trigonal MgZn2O3 (magnesium zinc oxide) in P3m1, no. 156 by DFT-r2SCAN → calculated energy band gap 1.7 eV [experiment: MgZn2O3 (alloy, P63mc): band gap 3.99 eV (film, optical transmission)]
cubic CCa3Te in Pm-3m, no. 221, -2.25% uniaxial strain along [001], other dimensions held by PET-MAD-S 1.6 (machine-learned potential) → wavenumber of the lowest-lying optical phonon at the Brillouin zone centre (negative if imaginary) 89.50 1/cm
rhombohedral InSc2AlO6 (indium scandium aluminum oxide) in R3, no. 146, +1.5% biaxial strain in the (0001) plane, other dimensions held by LAK → effective mass of electrons 0.51 m_e
cubic ThFe2 intermetallic in Fd-3m, no. 227, at 6 GPa by DFT-r2SCAN → density of states within about 0.2 eV of the Fermi energy 1.070 states/eV per atom, spin polarization ratio near the Fermi energy -42.14 %, largest local spin magnetic moment μ_spin 2.378 μ_B
orthorhombic CrGeO4 in Cmmm, no. 65 by DFT-PBEsol → net magnetic moment μ 0.3 μ_B/atom
tetragonal vanadium dioxide in I4/m, no. 87, at 15 GPa by DFT-PBEsol → net magnetic moment μ 0.3 μ_B/atom
trigonal ordered WS1.5Se0.5 in P3m1, no. 156 by PBE+D3(BJ) → average volume per atom 18 Å³ per atom
Hf4Zr3N7 in R-3m by MACE-MPA-0 (machine-learned potential) → average volume per atom 12 Å³ per atom
orthorhombic Hf3ReS8 (hafnium rhenium sulfide) in Pmm2, no. 25 by r²SCAN+D3(BJ) → average volume per atom 21 Å³ per atom
wurtzite copper(I) iodide by DFT-PBE → average volume per atom 28 Å³ per atom [experiment: volume 28.51 Å³/atom (diffraction)]
TiSn2Se6 (titanium tin selenide), 2D form, -3% uniaxial strain along a shortest lattice vector by DFT-PBEsol → work function Φ 5.7 eV
trigonal Ni2Al intermetallic in P-3m1, no. 164, +1.5% uniaxial strain along [11-20] by DFT-PBEsol → density of states within about 0.2 eV of the Fermi energy 0.555 states/eV per atom, E_strained − E_unstrained 0.277 meV per atom, longitudinal stress in uniaxial tension (+) or compression (−) 0.452 GPa
orthorhombic Ru3Ni intermetallic in Cmc2_1, no. 36, -1% uniaxial strain along [001] by r²SCAN+rVV10 → density of states within about 0.2 eV of the Fermi energy 1.024 states/eV per atom
trigonal NbSTe in P-3m1, no. 164 by PBE+D3(BJ) → mass density 6.413 g/cm³, mean nearest-neighbor separation 2.563 Å, lattice parameter along the a axis 3.497 Å, cell length c 12.35 Å, average Nb-site bond length (6 nearest neighbors) 2.627 Å
Co4N in Pm-3m, +2.25% shear strain between [001] and [110] by DFT-PBE → density of states within about 0.2 eV of the Fermi energy 1.324 states/eV per atom, spin polarization ratio near the Fermi energy -80.91 %, largest local spin magnetic moment μ_spin 1.947 μ_B, E_strained − E_unstrained 1.248 meV per atom, tangential stress 1.758 GPa [experiment: Co4N (Pm-3m): ordered moment 1.75 μB (film, for Co, 17 K, polarised neutron reflectivity at 0.5 T)]
tetragonal Ti2HgN2 (titanium mercury nitride) in P4mm, no. 99, at 10 GPa by DFT-r2SCAN → density of states within about 0.2 eV of the Fermi energy 0.382 states/eV per atom
hexagonal Ir2Cu3Al3 intermetallic in P-6m2, no. 187, at 6 GPa by DFT-PBE → (V − V_0)/V_0 -3.563 %
tetragonal InGa3Al2N6 (indium gallium aluminum nitride) in P-4m2, no. 115, -0.75% biaxial strain in the (110) plane by PET-OMat-S (machine-learned potential) (remark: without LO-TO splitting) → highest Γ-point phonon frequency 756 1/cm
orthorhombic zinc silicon nitride in Pna2_1, no. 33, on the lattice of ZnGeN2 by DFT-PBE → mean nearest-neighbor separation 1.881 Å, average Si-site bond length (4 nearest neighbors) 1.807 Å
NaHgSc2Te4 in P4/mmm by DFT-r2SCAN (remark: without LO-TO splitting) → highest Γ-point phonon frequency 215 1/cm
cubic barium titanate in Pm-3m, no. 221 by WC → effective mass of electrons 0.54 m_e [experiment: BaTiO3 (phase not stated): electron mass 10 m_e (smallest effective mass, slightly oxygen-deficient)]
TaWS4 in P-3m1 by optB88-vdW → average volume per atom 19 Å³ per atom
NiCoO2 in R-3m by MACE-MPA-0 (machine-learned potential) → average volume per atom 10 Å³ per atom
V2Mn2Fe11Ge5 in R-3m by DFT-PBE → average volume per atom 12 Å³ per atom
AlTaO4 in Pbcn, +1% biaxial strain in the (001) plane by DFT (LDA) → calculated lowest direct bandgap 3.215 eV
tetragonal ordered Ga0.75Al0.25As in P-4m2, no. 115, -1% biaxial strain in the (001) plane by r²SCAN+D3(BJ) → wavenumber of the lowest-lying optical phonon at the Brillouin zone centre (negative if imaginary) 70.75 1/cm
trigonal C2Ge2Si3Sn in P3m1, no. 156, +2% biaxial strain in the (0001) plane, other dimensions held by PET-MAD-S 1.6 (machine-learned potential) → E_strained − E_unstrained 9.978 meV per atom, mean in-plane stress σ_∥ (positive = tensile) 4.538 GPa
rhombohedral In3ScO6 (indium scandium oxide) in R3, no. 146, -2.25% biaxial strain in the (0001) plane by DFT-PBEsol → average volume per atom 12 Å³ per atom
skutterudite LaP12Ru4, -0.5% biaxial strain in the (001) plane by DFT-r2SCAN (remark: doubtful) → density of states within about 0.4 eV of the Fermi energy 0.162 states/eV per atom
rhombohedral ordered Zr0.8Ti0.2N in R-3m, no. 166, +1% biaxial strain in the (0001) plane, other dimensions held by DFT-PBEsol → mean nearest-neighbor separation 2.250 Å, shortest center-to-vertex distance in the Zr coordination polyhedron 2.267 Å, maximum first-shell bond length around zirconium 2.288 Å
CuRh2O4 in Fd-3m, +0.5% biaxial strain in the (001) plane by DFT-PBEsol → net magnetic moment μ 0.1 μ_B/atom
trigonal W2SnReS8 (tungsten tin rhenium sulfide) in P3m1, no. 156 by r²SCAN+D3(BJ) → density of states within about 0.4 eV of the Fermi energy 0.234 states/eV per atom